Computed values

We ran r2SCAN shifted to the HSE06 gap on Ca2(HF)2(AsF6)(HF2)2F (P4322) and found that its static refractive index n(0) is 1.40, its high-frequency relative permittivity is 1.97, its real refractive index (589 nm) is 1.41, its Δn(λ → ∞) is 0.021, its 589 nm birefringence is 0.021 and its Abbe number is 110.

We ran r2SCAN+rVV10 shifted to the HSE06 gap on triclinic Ru₃(CO)₆Cl₆·8H₂O (P1̄) and found that its static refractive index n(0) is 1.76, its high-frequency relative permittivity is 3.10, its real refractive index (589 nm) is 1.81, its Δn(λ → ∞) is 0.048, its 589 nm birefringence is 0.054 and its photon energy hν at the 1 per micron onset of direct absorption is 2.46 eV.

When monoclinic AgTiO(AsO₄) (C2/c) is calculated with r2SCAN shifted to the HSE06 gap, the static refractive index n(0) is 2.10, the high-frequency relative permittivity is 4.41, the real refractive index (589 nm) is 2.19, the Δn(λ → ∞) is 0.253, the 589 nm birefringence is 0.312 and the Abbe number is 16.

When triclinic V(PO₄)F (P1̄) is calculated with r2SCAN+U shifted to the HSE06 gap, the static refractive index n(0) is 1.98, the high-frequency relative permittivity is 3.92, the real refractive index (589 nm) is 2.07, the Δn(λ → ∞) is 0.264, the 589 nm birefringence is 0.322 and the photon energy hν at the 1 per micron onset of direct absorption is 2.60 eV.

We ran r2SCAN shifted to the HSE06 gap on rhombohedral CuGaF₆ (R3̄) and found that its static refractive index n(0) is 1.69, its high-frequency relative permittivity is 2.85, its real refractive index (589 nm) is 1.74, its Δn(λ → ∞) is 0.022, its 589 nm birefringence is 0.028 and its Abbe number is 16.

When tetragonal Ce(IO₃)₄ (P4₂/n) is calculated with r2SCAN+rVV10 shifted to the HSE06 gap, the static refractive index n(0) is 2.13, the high-frequency relative permittivity is 4.53, the real refractive index (589 nm) is 2.23, the Δn(λ → ∞) is 0.099, the 589 nm birefringence is 0.125 and the Abbe number is 13.

We ran r2SCAN+rVV10 shifted to the HSE06 gap on Na2SiSe4 (C2/m) and found that its static refractive index n(0) is 2.37, its high-frequency relative permittivity is 5.61, its real refractive index (589 nm) is 2.72, its Δn(λ → ∞) is 0.554, its 589 nm birefringence is 0.950 and its photon energy hν at the 1 per micron onset of direct absorption is 2.18 eV.

When CrTa2O5N (P21) is calculated with r2SCAN+U shifted to the HSE06 gap, the static refractive index n(0) is 2.38, the high-frequency relative permittivity is 5.65, the real refractive index (589 nm) is 2.48, the Δn(λ → ∞) is 0.112, the 589 nm birefringence is 0.116 and the Abbe number is 17.

When tetragonal BaGaAlTe₄ (P4/nbm) is calculated with r2SCAN+rVV10 shifted to the HSE06 gap, the static refractive index n(0) is 2.66, the high-frequency relative permittivity is 7.07, the real refractive index (589 nm) is 2.97, the Δn(λ → ∞) is 0.220, the 589 nm birefringence is 0.282 and the photon energy hν at the 1 per micron onset of direct absorption is 2.44 eV.

We ran r2SCAN shifted to the HSE06 gap on EuTiSbO6 (P312) and found that its static refractive index n(0) is 1.99, its high-frequency relative permittivity is 3.95, its real refractive index (589 nm) is 2.05, its Δn(λ → ∞) is 0.062, its 589 nm birefringence is 0.065 and its Abbe number is 19.

We ran r2SCAN+rVV10 shifted to the HSE06 gap on rhombohedral Sn₂TeAt₂ (R3̄m) and found that its static refractive index n(0) is 3.84, its high-frequency relative permittivity is 14.7, its real refractive index (589 nm) is 5.48, its Δn(λ → ∞) is 0.173, its 589 nm birefringence is 1.184 and its photon energy hν at the 1 per micron onset of direct absorption is 1.31 eV.

When TlGeS2 (Pnma) is calculated with r2SCAN+rVV10 shifted to the HSE06 gap, the static refractive index n(0) is 2.71, the high-frequency relative permittivity is 7.35, the real refractive index (589 nm) is 3.01, the Δn(λ → ∞) is 0.132, the 589 nm birefringence is 0.252 and the photon energy hν at the 1 per micron onset of direct absorption is 2.38 eV.

We ran r2SCAN shifted to the HSE06 gap on orthorhombic Gd₂SnS₅ (Pbam) and found that its static refractive index n(0) is 2.92, its high-frequency relative permittivity is 8.54, its real refractive index (589 nm) is 3.27, its Δn(λ → ∞) is 0.097, its 589 nm birefringence is 0.211 and its photon energy hν at the 1 per micron onset of direct absorption is 1.24 eV.

When CaGa2S4 (Cccm) is calculated with r2SCAN shifted to the HSE06 gap, the static refractive index n(0) is 2.27, the high-frequency relative permittivity is 5.14, the real refractive index (589 nm) is 2.35, the Δn(λ → ∞) is 0.159, the 589 nm birefringence is 0.179 and the Abbe number is 21.

We ran r2SCAN+U shifted to the HSE06 gap on triclinic SrZnFe(PO₄)₂ (P1̄) and found that its static refractive index n(0) is 1.72, its high-frequency relative permittivity is 2.97, its real refractive index (589 nm) is 1.74, its Δn(λ → ∞) is 0.030, its 589 nm birefringence is 0.031 and its Abbe number is 56.

We ran r2SCAN+U shifted to the HSE06 gap on rhombohedral Na₃NiCo₃O₈ (R3̄m) and found that its static refractive index n(0) is 2.30, its high-frequency relative permittivity is 5.27, its real refractive index (589 nm) is 2.48, its Δn(λ → ∞) is 0.360, its 589 nm birefringence is 0.450 and its photon energy hν at the 1 per micron onset of direct absorption is 2.66 eV.

When tetragonal Ba₂Fe₂OSe₂F₂ (I4/mmm) is calculated with r2SCAN shifted to the HSE06 gap, the static refractive index n(0) is 2.12, the high-frequency relative permittivity is 4.49, the real refractive index (589 nm) is 2.19, the Δn(λ → ∞) is 0.132, the 589 nm birefringence is 0.169 and the Abbe number is 20.

We ran r2SCAN+rVV10 shifted to the HSE06 gap on cubic Fr₂AgCmBr₆ (Fm3̄m) and found that its static refractive index n(0) is 1.82, its high-frequency relative permittivity is 3.30, its real refractive index (589 nm) is 1.85, its Abbe number is 37, its photon energy hν at the 1 per micron onset of direct absorption is 5.04 eV and its calculated E_onset − E_g is 0.95 eV.

When monoclinic Tl₃AgNp₂S₆ (C2/m) is calculated with r2SCAN+rVV10 shifted to the HSE06 gap, the static refractive index n(0) is 2.77, the high-frequency relative permittivity is 7.69, the real refractive index (589 nm) is 3.17, the Δn(λ → ∞) is 0.019, the 589 nm birefringence is 0.102 and the photon energy hν at the 1 per micron onset of direct absorption is 1.96 eV.

We ran r2SCAN+rVV10 shifted to the HSE06 gap on C10H8ClN3O2Zn (P-1) and found that its static refractive index n(0) is 1.81, its high-frequency relative permittivity is 3.26, its real refractive index (589 nm) is 1.86, its Δn(λ → ∞) is 0.413, its 589 nm birefringence is 0.490 and its Abbe number is 18.

We ran r2SCAN+rVV10 shifted to the HSE06 gap on triclinic C₁₀H₂₄ClGaN₂O₂ (P1̄) and found that its static refractive index n(0) is 1.59, its high-frequency relative permittivity is 2.53, its real refractive index (589 nm) is 1.60, its Δn(λ → ∞) is 0.030, its 589 nm birefringence is 0.033 and its Abbe number is 62.

When monoclinic Ca₃Ge₂As₄ (P2₁/c) is calculated with r2SCAN shifted to the HSE06 gap, the static refractive index n(0) is 3.20, the high-frequency relative permittivity is 10.3, the real refractive index (589 nm) is 4.08, the Δn(λ → ∞) is 0.184, the 589 nm birefringence is 0.570 and the photon energy hν at the 1 per micron onset of direct absorption is 1.70 eV.

When CaAgP (P4/nmm) is calculated with r2SCAN shifted to the HSE06 gap, the static refractive index n(0) is 3.31, the high-frequency relative permittivity is 11.0, the real refractive index (589 nm) is 3.70, the Δn(λ → ∞) is 0.052, the 589 nm birefringence is 0.681 and the photon energy hν at the 1 per micron onset of direct absorption is 0.95 eV.

When monoclinic Na₂MgMnO₄ (P2/m) is calculated with r2SCAN+U shifted to the HSE06 gap, the static refractive index n(0) is 2.01, the high-frequency relative permittivity is 4.02, the real refractive index (589 nm) is 2.09, the Δn(λ → ∞) is 0.205, the 589 nm birefringence is 0.240 and the Abbe number is 16.

When Tl3SmBi2Se6 (C2/m) is calculated with r2SCAN+rVV10 shifted to the HSE06 gap, the static refractive index n(0) is 3.47, the high-frequency relative permittivity is 12.1, the real refractive index (589 nm) is 4.59, the Δn(λ → ∞) is 0.062, the 589 nm birefringence is 0.212 and the photon energy hν at the 1 per micron onset of direct absorption is 1.88 eV.

When monoclinic CuCo(PO₄)₂ (P2₁/m) is calculated with r2SCAN+U shifted to the HSE06 gap, the static refractive index n(0) is 2.31, the high-frequency relative permittivity is 5.34, the real refractive index (589 nm) is 2.54, the Δn(λ → ∞) is 0.720, the 589 nm birefringence is 1.361 and the photon energy hν at the 1 per micron onset of direct absorption is 1.37 eV.

When triclinic Na₂PbP₂O₇ (P1̄) is calculated with r2SCAN shifted to the HSE06 gap, the static refractive index n(0) is 1.72, the high-frequency relative permittivity is 2.95, the real refractive index (589 nm) is 1.74, the Δn(λ → ∞) is 0.016, the 589 nm birefringence is 0.019 and the Abbe number is 43.

We ran r2SCAN+rVV10 shifted to the HSE06 gap on triclinic C₂₄H₂₄I₂S₂Si₂ (P1̄) and found that its static refractive index n(0) is 2.00, its high-frequency relative permittivity is 4.00, its real refractive index (589 nm) is 2.15, its Δn(λ → ∞) is 0.683, its 589 nm birefringence is 1.073 and its photon energy hν at the 1 per micron onset of direct absorption is 1.94 eV.

Measurements on CdCr2S4 (Fd-3m) find a refractive index of 2.84 (polycrystal, at 10000 nm, hot-pressed) and an electronic permittivity of 7.6 (polycrystal, 295 K, far-infrared spectra). We ran r2SCAN shifted to the HSE06 gap on spinel CdCr₂S₄ (Fd3̄m) and found that its static refractive index n(0) is 2.74, its high-frequency relative permittivity is 7.52, its real refractive index (589 nm) is 3.08, its photon energy hν at the 1 per micron onset of direct absorption is 2.50 eV, its calculated E_onset − E_g is 0.52 eV and its photon energy hν at the 10 per micron onset of direct absorption is 2.72 eV.

When C12H12ClCuN5O6 (P-1) is calculated with r2SCAN+rVV10 shifted to the HSE06 gap, the static refractive index n(0) is 1.76, the high-frequency relative permittivity is 3.10, the real refractive index (589 nm) is 1.80, the Δn(λ → ∞) is 0.436, the 589 nm birefringence is 0.491 and the Abbe number is 25.

We ran r2SCAN+rVV10 shifted to the HSE06 gap on rhombohedral Rb₄Tb₃NpS₈ (R3̄m) and found that its static refractive index n(0) is 2.19, its high-frequency relative permittivity is 4.80, its real refractive index (589 nm) is 2.40, its Δn(λ → ∞) is 0.179, its 589 nm birefringence is 0.370 and its photon energy hν at the 1 per micron onset of direct absorption is 1.88 eV.

When InGaGeF6 (P3m1) is calculated with r2SCAN+rVV10 shifted to the HSE06 gap, the static refractive index n(0) is 1.70, the high-frequency relative permittivity is 2.89, the real refractive index (589 nm) is 1.74, the Δn(λ → ∞) is 0.042, the 589 nm birefringence is 0.051 and the Abbe number is 21.